Computed values

ruthenium palladium nickel silicide (RuPdNiSi₆) (space group P3m1) by vdW-DF-C09 -> computed band-gap energy 0.00 eV
cadmium gallium oxide (CdGa₂O₄) (space group I4̄), at a pressure of 4 GPa by PBE0@PBE -> computed band-gap energy 4.18 eV [lab value: CdGa2O4 (Fd-3m) at ambient pressure: band gap = 3.5 eV (powder, diffuse reflectance)]
TeSMoO₉ (space group Amm2) by r2SCAN -> computed band-gap energy 0.23 eV
PdNi (space group P-6m2), -0.75% biaxial strain in the (10-10) plane by AM05 -> computed band-gap energy 0.00 eV
ordered In₂S₁.₅Te₁.₅ (space group C2/m), +2% (100) biaxial strain by r2SCAN+rVV10 -> computed band-gap energy 0.00 eV
SnTe2, sheet by HSEsol -> computed band-gap energy 0.24 eV
barium tantalum tin oxide (Ba₂TaSnO₆) (space group P4/mmm), +2.4% (100) biaxial strain by PBE -> computed band-gap energy 0.00 eV
yttrium scandium indium nitride (YSc₂InN₄) (space group I4/mmm), -4.5% strain applied along the [110] axis by HSEsol -> computed band-gap energy 1.39 eV
Sn3S5Se (space group P3m1), +1.5% biaxial strain in the (0001) plane by GLLB-SC -> computed band-gap energy 1.75 eV
ZrHfSiO₆ (space group P222₁), ordering with P2221 symmetry, 100% of pairs unlike by HSE06 -> computed band-gap energy 6.27 eV
In4Al2N4AsP (space group Cm), +3% uniaxial strain along [010] by WC -> computed band-gap energy 0.00 eV
Ge5SiN8 (space group Pm), +0.5% uniaxial strain along [010] by LDA -> computed band-gap energy 2.54 eV